First-principles data

We ran r2SCAN meta-GGA on Pd6AuZn (space group C2/m, #12) and found that its theoretical density is 12.43 g/cm³, its E_compound − E_competing phases is 2 meV atom⁻¹, its atomization energy per atom is 3.90 eV/atom and its density of states at the Fermi level is 0.93 per eV per atom.
We ran r²SCAN+rVV10 on MgBe4Te5 (space group I-4m2, #119) and found that its theoretical density is 4.76 g/cm³, its E_compound − E_competing phases is 37 meV atom⁻¹ and its atomization energy per atom is 3.53 eV/atom.
When Ti2NbBi (space group P4/mmm) is calculated with r2SCAN meta-GGA, the elongation of the Wulff shape is 1, the Wulff shape flatness is 1.224, the Wulff area fraction of the main facet family is 48 %, the Wulff-averaged surface energy is 1.24 J/m2, the E_form (5 nm NP) is 0.033 eV/atom and the sphericity of the Wulff shape is 0.88.
When CdBeSe2 (space group P-4m2) is calculated with r²SCAN+rVV10, the heat of formation is -0.8 eV/atom.
When the (010) facet of Ti4GeSi7 (space group P-1, #2) is calculated with BEEF-vdW, on RPBE's structures, the H adsorption energy (BEEF-vdW) is -0.13 eV, the S adsorption energy (BEEF-vdW) is -1.72 eV and the hydrogen adsorption energy minus sulfur adsorption energy with the BEEF-vdW functional is 1.59 eV.
We ran HSE06 hybrid DFT on GeSi7O16 (space group P3_121, #152) and found that its calculated VBM–CBM gap is 7.2 eV.
We ran r2SCAN meta-GGA on the (111) facet of ScFe2BC (space group Cmcm, #63) and found that its E_surf is 2.4 J/m2.
We ran r2SCAN meta-GGA on the (101) surface of Ta5Ge3 (space group I4/mcm) and found that its work function Φ is 4.2 eV.
When the (010) facet of NdMg5Ni (space group Cmcm, #63) (without spin polarization) is calculated with r2SCAN meta-GGA, the E_surf is 1.0 J/m2.
We ran r2SCAN meta-GGA on trinickel silicide (space group Pm-3m, #221) and found that its mean atomic volume is 10 Å³ per atom.
We ran RPA, on RPBE's structures on the (100) surface of PdAs2 (space group Pa-3) (sites: 1) and found that its ΔE_O* (RPA) is 1.27 eV, its ΔE_ads of CO at the RPA level is -0.15 eV and its atomic oxygen adsorption energy minus CO adsorption energy within the random-phase approximation (RPA) is 1.42 eV.
We ran r2SCAN meta-GGA on Ba2Cu2Cd2S5 (space group C2/m, #12) and found that its heat of formation is -1.2 eV/atom.
We ran r2SCAN meta-GGA on Ti10CoSnSb4 (space group I422, #97) and found that its elongation of the Wulff shape is 1, its Wulff shape flatness is 1.019, its Wulff area fraction of the main facet family is 31 %, its Wulff-averaged surface energy is 1.49 J/m2, its E_form (5 nm NP) is -0.305 eV/atom and its sphericity of the Wulff shape is 0.98.
We ran r²SCAN+rVV10 on MgZr3N4 (space group I4/mmm, #139) and found that its shear elastic modulus is 176 GPa and its Young's modulus E is 426 GPa.
We ran rev-vdW-DF2 on ScCl3 (space group R-3) and found that its mean atomic volume is 26 Å³ per atom. As measured, it has a volume of 26.11 Å³/atom (293 K, diffraction).
When the (001) facet of Sb2OF8 (space group C2/c, #15) is calculated with r²SCAN+rVV10, the VBM depth below vacuum is 10.5 eV.